Calculated properties

## NiGeTeO6 [P-31c]
r²SCAN+U results
gap slope with pressure: 26.5 meV/GPa
calculated gap slope with log volume: -3.98 eV
log moment slope with log volume: -0.02
hydrostatic bulk modulus: 150 GPa

## V2ZnO4 [I4_1/a]
r²SCAN+U results
gap slope with pressure: -7.5 meV/GPa
calculated gap slope with log volume: 1.41 eV
calculated least direct gap slope with log volume: 1.80 eV
log moment slope with log volume: 0.25
hydrostatic bulk modulus: 188 GPa

## zinc sulfate [F-43m]
DFT (r2SCAN) results
gap slope with pressure: 114 meV/GPa
calculated gap slope with log volume: -9.00 eV
calculated least direct gap slope with log volume: -9.01 eV
hydrostatic bulk modulus: 79.0 GPa

## chromium arsenate [Imma]
r²SCAN+U results
gap slope with pressure: 24.3 meV/GPa
calculated gap slope with log volume: -2.49 eV
log moment slope with log volume: 0.13
hydrostatic bulk modulus: 102 GPa

## CrMnSb2O8 [Cmmm]
r²SCAN+U results
gap slope with pressure: -14.7 meV/GPa
calculated gap slope with log volume: 2.78 eV
calculated least direct gap slope with log volume: 2.77 eV
log moment slope with log volume: 0.22
hydrostatic bulk modulus: 190 GPa

## ordered ZnSe0.75S0.25 [R3m]
DFT (r2SCAN) results
gap slope with pressure: 58.4 meV/GPa
calculated gap slope with log volume: -3.98 eV
calculated least direct gap slope with log volume: -3.98 eV
hydrostatic bulk modulus: 68.1 GPa

## MnCa2Se3 [Cmcm]
r²SCAN+rVV10 results
gap slope with pressure: -53.5 meV/GPa
calculated gap slope with log volume: 1.90 eV
calculated least direct gap slope with log volume: 1.52 eV
log moment slope with log volume: 0.08
hydrostatic bulk modulus: 35.4 GPa

## C16H14CaN2O4 [C2/c]
r²SCAN+rVV10 results
gap slope with pressure: -101 meV/GPa
calculated gap slope with log volume: 1.69 eV
calculated least direct gap slope with log volume: 1.68 eV
hydrostatic bulk modulus: 16.7 GPa

## CaK2P2O7 [P2_1/c]
DFT (r2SCAN) results
gap slope with pressure: 98.5 meV/GPa
calculated gap slope with log volume: -4.50 eV
calculated least direct gap slope with log volume: -4.50 eV
hydrostatic bulk modulus: 45.7 GPa

## Na2Ca2C3O9 [Amm2]
DFT (r2SCAN) results
gap slope with pressure: 53.6 meV/GPa
calculated gap slope with log volume: -3.56 eV
calculated least direct gap slope with log volume: -3.56 eV
hydrostatic bulk modulus: 66.4 GPa
experiment: bulk modulus 56.6 GPa (single crystal, single-crystal X-ray diffraction to 14 GPa)

## Sn2Mg2BaO7 [I4/mmm]
DFT (r2SCAN) results
gap slope with pressure: 64.8 meV/GPa
calculated gap slope with log volume: -9.99 eV
calculated least direct gap slope with log volume: -10.2 eV
hydrostatic bulk modulus: 154 GPa

## C28H18N4O8Zn2 [P-1]
r²SCAN+rVV10 results
gap slope with pressure: -133 meV/GPa
calculated gap slope with log volume: 1.80 eV
hydrostatic bulk modulus: 13.5 GPa

## C4H6BF4LiO2 [P2_12_12_1]
r²SCAN+rVV10 results
gap slope with pressure: 31.4 meV/GPa
calculated gap slope with log volume: -0.35 eV
calculated least direct gap slope with log volume: -0.39 eV
hydrostatic bulk modulus: 11.0 GPa

## V4CaO6 [P2_1/m]
r²SCAN+U results
gap slope with pressure: -11.9 meV/GPa
calculated gap slope with log volume: 2.07 eV
calculated least direct gap slope with log volume: 1.38 eV
log moment slope with log volume: 0.32
hydrostatic bulk modulus: 174 GPa

## K3AsSe3 [P2_13]
r²SCAN+rVV10 results
gap slope with pressure: 1.0 meV/GPa
calculated gap slope with log volume: -0.02 eV
calculated least direct gap slope with log volume: 0.02 eV
hydrostatic bulk modulus: 16.8 GPa

## CuGd3O6 [P-1]
DFT (r2SCAN) results
gap slope with pressure: 10.4 meV/GPa
calculated gap slope with log volume: -1.35 eV
calculated least direct gap slope with log volume: -1.64 eV
log moment slope with log volume: 0.02
hydrostatic bulk modulus: 130 GPa

## TiCu4Te4 [I-42m]
DFT (r2SCAN) results
gap slope with pressure: -21.1 meV/GPa
calculated gap slope with log volume: 1.20 eV
calculated least direct gap slope with log volume: -0.27 eV
hydrostatic bulk modulus: 56.9 GPa

## ZrZnBi2O6 [R3]
DFT (r2SCAN) results
gap slope with pressure: -8.7 meV/GPa
calculated gap slope with log volume: 0.67 eV
calculated least direct gap slope with log volume: 1.48 eV
hydrostatic bulk modulus: 76.7 GPa

## C7H6S5 [P-1]
r²SCAN+rVV10 results
gap slope with pressure: -111 meV/GPa
calculated gap slope with log volume: 1.24 eV
calculated least direct gap slope with log volume: 0.83 eV
hydrostatic bulk modulus: 11.2 GPa

## Rb2TiP2O8 [P-3]
DFT (r2SCAN) results
gap slope with pressure: 102 meV/GPa
calculated gap slope with log volume: -4.74 eV
calculated least direct gap slope with log volume: -4.73 eV
hydrostatic bulk modulus: 46.4 GPa

## VTa9O25 [I-4]
DFT (r2SCAN) results
gap slope with pressure: 20.8 meV/GPa
calculated gap slope with log volume: -3.85 eV
hydrostatic bulk modulus: 185 GPa

## IrCaF5 [C2/c]
DFT (r2SCAN) results
gap slope with pressure: 35.6 meV/GPa
calculated gap slope with log volume: -2.85 eV
calculated least direct gap slope with log volume: -2.85 eV
hydrostatic bulk modulus: 80.0 GPa

## MoCa2BaO6 [R-3]
DFT (r2SCAN) results
gap slope with pressure: 13.5 meV/GPa
calculated gap slope with log volume: -1.08 eV
calculated least direct gap slope with log volume: -1.22 eV
hydrostatic bulk modulus: 79.8 GPa

## C3H7CdCl2NO2 [Pna2_1]
r²SCAN+rVV10 results
gap slope with pressure: 15.7 meV/GPa
calculated gap slope with log volume: -0.32 eV
calculated least direct gap slope with log volume: -0.32 eV
hydrostatic bulk modulus: 20.7 GPa